First-principles data

Crystal; Symmetry; Case; Theory; Cell volume per atom [Å3/atom]; observed
GaInN2; C2/m; -; SevenNet-0 (machine-learned potential); 11.7; -
beta-Si3N4; P63/m; +4.5% uniaxial strain along [11-20]; DFT (PBE); 10.8; unstrained Si3N4 (P63/m): volume 10.39 Å³/atom (200 K, diffraction)
Cu2Pt; Fm-3m, No. 225; -; SCAN; 15.3; -
Zn7MgO8; Pm, No. 6; -; SevenNet-l3i5 (machine-learned potential); 12.4; -